Task: estimate the r2SCAN result for Ti2Cd5Al2B2 (space group P-6m2).
Answer: density 6.58 g/cm3, cohesive energy per atom 3.47 eV per atom and N(EF) 0.174 per eV per atom

Q: What does r2SCAN give for RbPdAuCl4 (space group Pnma)?
A: The density is 4.13 g/cm3, the energy above the lowest-energy combination of other phases is 44 meV atom⁻¹ and the cohesive energy per atom is 2.94 eV per atom.

Q: What does r2SCAN give for MnZnAs (space group P21/m)?
A: The density is 6.64 g/cm3, the energy above the lowest-energy combination of other phases is 60 meV atom⁻¹, the cohesive energy per atom is 2.77 eV per atom and the N(EF) is 0.27 per eV per atom.

Q: What does r2SCAN give for Mn4Pd (space group I4/mmm)?
A: The V/N is 15 Å³ per atom.

Task: estimate the r2SCAN+U result for Sr2GaCrO5 (space group Ima2).
Answer: formation energy from the elements -2.7 eV per atom

Task: estimate the PBE result for NaBO2 (space group I-42d).
Answer: calculated bandgap 6.1 eV

Q: What does vdW-DF-cx give for K2PtSe2 (space group Immm)?
A: The density is 5.39 g/cm3 and the energy above the lowest-energy combination of other phases is -87 meV atom⁻¹.

When Rb2PtI6 (Fm-3m) is measured, the band gap is 1.33 eV (powder).
Q: What does HSE06 give for vacancy-ordered double perovskite rubidium hexaiodoplatinate?
A: The calculated minimum direct band gap is 1.05 eV.